First-principles data

## yttrium trichloride (YCl3) [C2/m]
PBE results
a: 7.004 Å
unit-cell parameter b: 12.069 Å
c: 7.198 Å
beta: 108.21 °
measured: a = 6.92, b = 11.94, c = 6.44 Å (diffraction, on the paper's own axes)